DFT results

| formula | space group | case | measured | functional | remark | result |
|---|---|---|---|---|---|---|
| Fe3As | Pm-3m | (111) surface, 6.2 Å film | - | PBEsol | - | D(E) averaged from about 0.2 eV below to about 0.2 eV above E_F 0.815 states/eV per atom; spin polarization near the Fermi level 5.52 %; highest spin magnetic moment among all atomic sites 2.413 μB; MAE (positive for easy axis) 0.055 meV atom⁻¹; magnetocrystalline anisotropy constant times film thickness, K·t (positive for an easy axis) 0.471 mJ/m²; orbital magnetic moment μ_L of the most magnetic species 0.055 μB |
| RhIn5 | I4/mcm | Pb substituting for In (10-fold site), 1 in 20 | - | r2SCAN | - | substitutional energy 0.57 eV |
| KTaO3 (potassium tantalate) | C2/c | (010) surface plane, 10.6 Å film | - | PBEsol | - | surface energy σ 0.68 J/m² |
| Ga5AlPAs5 | Cm | - | - | WC | - | calculated largest energy gap near the Fermi level 0.774 eV; calculated E_LUMO − E_HOMO 0.774 eV |
| Ba2Pt2Au2BiAsSb2 | Pm | - | - | r2SCAN | - | power reflection coefficient at 589 nm 45.99 %; refractive index at 589 nm 2.790; imaginary part of the refractive index at 589 nm 2.510; refractive index at 193 nm 1.521; imaginary part of the refractive index at 193 nm 1.957 |
| TiNb2Mo6 | P-1 | (001) surface, 15.1 Å film | - | r2SCAN | - | workfunction 4.01 eV |
| CaAu6Ge2 | P4/mmm | neutral Ca self-interstitial (Ca_i), 36-atom cell, from the pure elements | - | SevenNet-l3i5 (machine-learned potential) | - | defect formation enthalpy ΔH_f -0.84 eV |
| (100)-oriented SrPdP surface | I41md | 10.5 Å film | - | HSE06 | - | workfunction 3.25 eV |
| In3AlN2As2 | Cm | Sn dopant on an In site (Sn_In) (next to 1 N), 1 in 12 | - | HSE06 | - | D(E) averaged from about 0.4 eV below to about 0.4 eV above E_F 0.070 states/eV per atom |
| (101)-oriented GdCo2B2 surface | I4/mmm | 9.9 Å film | - | r2SCAN | doubtful | workfunction 4.83 eV |
| ZrCrB | P4/nmm | - | - | LDA | - | D(E) averaged from about 0.2 eV below to about 0.2 eV above E_F 0.602 states/eV per atom |
| (100)-oriented U2Ir2Sn surface | P4/mbm | 3.8 Å film | - | PBEsol+SOC | - | surface energy σ 1.94 J/m² |
| MoCo3 | Pmmn | - | - | PBEsol+DMFT | - | largest local d moment surviving at long times in the paramagnet 0.399 μB; largest instantaneous d-electron local moment 1.770 μB; quasiparticle mass enhancement 1/Z 1.603 |
| Mg3La4 | Cmmm | Al substituting for Mg, 1 in 12 | - | mBEEF | doubtful: it includes the strain energy of another functional's geometry | substitutional energy -0.67 eV |
| YLuO3 | Cm | N substituting for O (site 7 of 9), 1 in 18 | - | HSE06 | - | a 13.85 Å; cell length b 3.445 Å; length of lattice vector c 8.549 Å; average bond length at the dopant site (4 nearest neighbors) 2.240 Å; relative change in volume per atom 0.633 % |
| Au5Sn | R32 | Fe substituting for Sn, 1 in 4 | - | HSE06 | doubtful | substitutional energy 0.21 eV |
| Hf3Si2 | P4/mbm | Pb dopant on a Hf site (Pb_Hf) (6-fold site), 1 in 18 | - | r2SCAN | - | D(E) averaged from about 0.4 eV below to about 0.4 eV above E_F 0.544 states/eV per atom |
| Zn3Sb2O6 | P21/c | - | - | LDA | - | conduction-band effective mass 1.72 m_e |
| Hf2Zr2C3 | P-1 | (001) surface, 11.2 Å film | - | HSE06 | doubtful: it includes the strain energy of another functional's geometry | surface energy σ 2.22 J/m² |
| Nb3Ge (niobium-germanium) | Cmcm | - | Nb3Ge (Pm-3n): volume 17.25 Å³/atom (diffraction) | r2SCAN | - | cell volume per atom 17.1 Å³ per atom |
| LaPSe | Pnma | (110) surface, 10.3 Å film | - | r2SCAN+rVV10 | - | ionization potential 3.93 eV |
| Pd3Ni3In14 | R3m | - | - | PBEsol | - | D(E) averaged from about 0.4 eV below to about 0.4 eV above E_F 0.264 states/eV per atom |
| VCo3 | Pm-3m | - | - | mBEEF | - | D(E) averaged from about 0.4 eV below to about 0.4 eV above E_F 0.676 states/eV per atom |
| (110)-oriented NiZnAl4 surface | I41/amd | 6.1 Å film | - | HSE06 | doubtful: it includes the strain energy of another functional's geometry | surface energy σ 1.35 J/m² |
| (010)-oriented Nb3Ru surface | Immm | 9.0 Å film | - | r2SCAN | - | nearest-neighbor distance averaged over all atoms 2.703 Å; film thickness measured between the outermost atomic centers 6.805 Å; min. internuclear distance 2.583 Å |
| La3Ir2 | R-3 | - | - | PBEsol | - | D(E) averaged from about 0.4 eV below to about 0.4 eV above E_F 0.797 states/eV per atom |
| (010)-oriented Ag3Zn3Al2 surface | C2/m | 6.9 Å film | - | PBEsol | - | workfunction 4.56 eV |
| (001)-oriented CmAs surface | Fm-3m | 14.5 Å film | - | PBEsol | - | nearest-neighbor distance averaged over all atoms 2.882 Å; film thickness measured between the outermost atomic centers 11.75 Å; min. internuclear distance 2.840 Å |
| (110)-oriented VWSi4 surface | P4/mmm | 9.0 Å film | - | r2SCAN | - | nearest-neighbor distance averaged over all atoms 2.515 Å; film thickness measured between the outermost atomic centers 6.828 Å; min. internuclear distance 2.441 Å |
| (0001)-oriented Pt3Te8 surface | R-3 | 3.6 Å film | - | r2SCAN+SOC | - | E_vac − E_CBM 4.01 eV |
| In4Se3S | - | neutral vacancy on the In sublattice (V_In) (site 3 of 8) in a sheet, 32-atom cell, from the pure elements | - | PBEsol | doubtful: the cells may differ in a second way, such as a distortion that only some of them made, so their differences needn't come from the stated change | defect formation enthalpy ΔH_f 2.37 eV |
| RhPt2Bi4 | - | (001)-cut slab, about 12 Å thick (on the ordered crystal's own axes), with Sb for the outermost Bi | - | HSE06 | - | D(E) averaged from about 0.2 eV below to about 0.2 eV above E_F 0.436 states/eV per atom |